Q: What does HSE06@PBE give for ordered Sn₀.₅Ge₀.₅Se₀.₅Te₀.₅ (Pmn2₁) ([100] axis strained uniaxially by +1.5%)?
A: The calculated smallest direct gap is 0.846 eV.

Q: What does HSEsol give for scandium tantalate (P-1) ([100] axis strained uniaxially by +1.5%)?
A: The calculated smallest direct gap is 4.985 eV.

Q: What does HSE06@PBE give for SnSi5Ge6 (C2) (+1% uniaxial strain along [010])?
A: The calculated smallest direct gap is 1.014 eV.

Task: estimate the HSE06@PBE result for cesium tetrachloroplatinate (P4/mmm).
Answer: calculated smallest direct gap 3.619 eV

Task: estimate the PBE result for ordered Si₀.₅Ge₂.₅N₄ (Pm) ([010] axis strained uniaxially by +2.4%).
Answer: calculated smallest direct gap 2.176 eV

Task: estimate the r²SCAN result for pyrite FeS2 (Pa-3).
Answer: calculated smallest direct gap 1.060 eV

Q: What does HSE06@PBE give for SnZrO3 (R3m)?
A: The calculated smallest direct gap is 3.696 eV.

Task: estimate the HSE06@PBE result for Zn8S5Se3 (P3m1) (+1% biaxial strain in the (0001) plane).
Answer: calculated smallest direct gap 2.501 eV

As measured, PbF2 (Fm-3m) has a band gap of 5.0 eV (cubic).
Task: estimate the HSE06@PBE result for PbF2 (Fm-3m).
Answer: calculated smallest direct gap 5.892 eV

Q: What does HSE06@PBE give for the strontium cadmium arsenide SrCd₂As₂ (P-3m1) ((0001)-plane biaxial strain: -2.4%)?
A: The calculated smallest direct gap is 0.953 eV.

Task: estimate the PBEsol+D3 result for the magnesium zinc sulfide MgZn₂S₃ (P3m1).
Answer: calculated smallest direct gap 2.325 eV

Task: estimate the PBEsol result for BaSrHfSnO₆ (F-43m) (+1.5% strain along [110], no Poisson relaxation).
Answer: calculated smallest direct gap 3.852 eV

Q: What does HSE06 give for the strontium aluminum tin oxide SrAl₂SnO₆ (I-42m)?
A: The calculated smallest direct gap is 2.345 eV.

Task: estimate the PBE0 result for FePdAs₂Se₂ (P2₁) (at a pressure of 5 GPa).
Answer: calculated smallest direct gap 2.035 eV

Task: estimate the r²SCAN result for 4H-germanium.
Answer: calculated smallest direct gap 0.275 eV

Measurements on Cu2O (Pn-3m) find a band gap of 2.0 eV (bulk).
Q: What does HSE06 give for Cu2O (Pn-3m)?
A: The calculated smallest direct gap is 1.784 eV.

Q: What does PBEsol give for KLaHfTiO6 (Pmm2) (-1.2% biaxial strain in the (100) plane)?
A: The calculated smallest direct gap is 2.373 eV.

Measurements on unstrained AlH3 (R-3c) find an optical gap of 3.72 eV (powder, UV-vis diffuse reflectance absorption edge).
Q: What does PBE give for aluminum hydride (R-3c) ((10-10)-plane biaxial strain: -1.5%)?
A: The calculated smallest direct gap is 2.549 eV.

Q: What does GFN1-xTB (tight binding) give for AgCu5I6 (Pm) (+0.75% uniaxial strain along [010])?
A: The calculated smallest direct gap is 2.622 eV.

Task: estimate the PBE result for cubic sodium sulfide ((001)-plane biaxial strain: +1%).
Answer: calculated smallest direct gap 2.393 eV

Q: What does HSE06 give for TiSn₂S₃Se₃ (Cm)?
A: The calculated smallest direct gap is 1.225 eV.

Q: What does r²SCAN give for intermetallic RuIn₃ (P4₂/mnm) ((001)-plane biaxial strain: +3.6%)?
A: The calculated smallest direct gap is 0.753 eV.

Q: What does PBEsol give for cadmium aluminate (Pnma)?
A: The calculated smallest direct gap is 2.324 eV.

Q: What does PBEsol give for W3MoS4Se4 (Cm) (+3% shear strain between [001] and [010])?
A: The calculated smallest direct gap is 1.263 eV.

Q: What does GW (G0W0@PBE) give for RbSnBr3 (Pm-3m)?
A: The calculated smallest direct gap is 1.245 eV.

In experiments on unstrained CaF2 (Fm-3m), the smallest direct gap is 12.1 eV (far-UV reflectance).
Task: estimate the GW (G0W0@PBE) result for fluorite calcium fluoride ((001)-plane biaxial strain: +2.4%).
Answer: calculated smallest direct gap 10.51 eV

Q: What does WC give for the zinc platinum fluoride ZnPtF₆ (R-3) ([11-20] axis strained uniaxially by -1%)?
A: The calculated smallest direct gap is 2.092 eV.

In experiments on In0.5Ga0.5As (alloy, F-43m), the band gap is 0.72 eV (polycrystal, 300 K, direct, n = 5e16 to 2.5e18 cm-3, photoconductivity).
Q: What does HSE06 give for CuAu-type In₀.₅Ga₀.₅As ((001)-plane biaxial strain: -0.8%)?
A: The calculated smallest direct gap is 0.702 eV.

Q: What does PBEsol give for the silver indium iodide AgInI₂ (I4/mcm)?
A: The calculated smallest direct gap is 0.396 eV.

As measured, ZnS (P63mc) has a band gap of 3.83 eV (8H).
Q: What does PBEsol give for 8H-zinc sulfide (P6₃mc)?
A: The calculated smallest direct gap is 1.899 eV.

Task: estimate the PBE result for ordered AlP₀.₅Sb₀.₅ (R3m) ((0001)-plane biaxial strain: +1.6%).
Answer: calculated smallest direct gap 0.353 eV

In experiments on PbBr2 (Pnma), the optical gap is 3.97 eV (8 K, polarized reflectance).
Q: What does PBEsol give for lead bromide (P4₂/mnm)?
A: The calculated smallest direct gap is 2.577 eV.